First-principles data

orthorhombic Al5InAs6 in Pmm2 by DFT (r2SCAN) -> volume per atom 24 Å³ per atom
orthorhombic MgSnO2 in Imma, under biaxial strain of +1% in the (001) plane by rev-vdW-DF2 -> volume per atom 17 Å³ per atom
cubic PtMg2Li in Fm-3m by DFT (PBEsol) -> ΔE_f -0.6 eV atom⁻¹
1T-HfSe2, under biaxial strain of +3% in the (0001) plane by r2SCAN+rVV10 (remark: without LO-TO splitting) -> maximum zone-center phonon frequency (no LO-TO splitting) 206 1/cm
GeSiC2 in R3m, at 1 GPa by HSE06@PBE -> calculated bandgap energy 1.6 eV
orthorhombic Pt2CoMn in Pmmm by DFT (PBE) -> magnetization M 0.0 μ_B/atom
trigonal InBNSb in P3m1, under biaxial strain of +1.5% in the (11-20) plane, other dimensions fixed by DFT (PBEsol) -> electronic density of states at the Fermi level N(E_F) 0.178 states/eV per atom, total energy per atom referenced to zero strain 5.437 meV per atom, ⟨σ_∥⟩ (tension positive) 3.317 GPa
orthorhombic ordered Mg0.75Zn0.25O in Imm2 by DFT (PBE) -> lowest zone-center optical phonon frequency (negative if imaginary) 164.6 1/cm, one-third of the trace of the high-frequency dielectric tensor 3.347, static refractive index n(0) averaged over directions 1.829
FeCo3PtNi3 in Pmm2 by DFT (PBE) -> N(E) within ~0.2 eV of E_F 0.992 states/eV per atom, spin polarisation of the electronic states near the Fermi level -66.42 %, maximum site-projected spin moment 2.552 Bohr magnetons
rhombohedral ordered AlP0.5Sb0.5 in R3m by DFT (LDA) (remark: without LO-TO splitting) -> maximum zone-center phonon frequency (no LO-TO splitting) 423 1/cm
LiNbO3 in P21/c, -1.5% uniaxial strain along [100] by DFT (PBEsol) -> volume per atom 12 Å³ per atom [experiment: unstrained LiNbO3 (R3c): volume = 10.55 Å³/atom (diffraction)]
orthorhombic AlGa3N2As2 in Cmm2 by DFT (PBEsol) -> longest N–X distance (X = first-shell neighbor) 2.069 Å